CaH4C4O6 (C2221): calculated and measured properties

Volume
- calculated, r²SCAN: 9.08 Å³/atom
- measured: 9.19 Å³/atom (298 K, diffraction)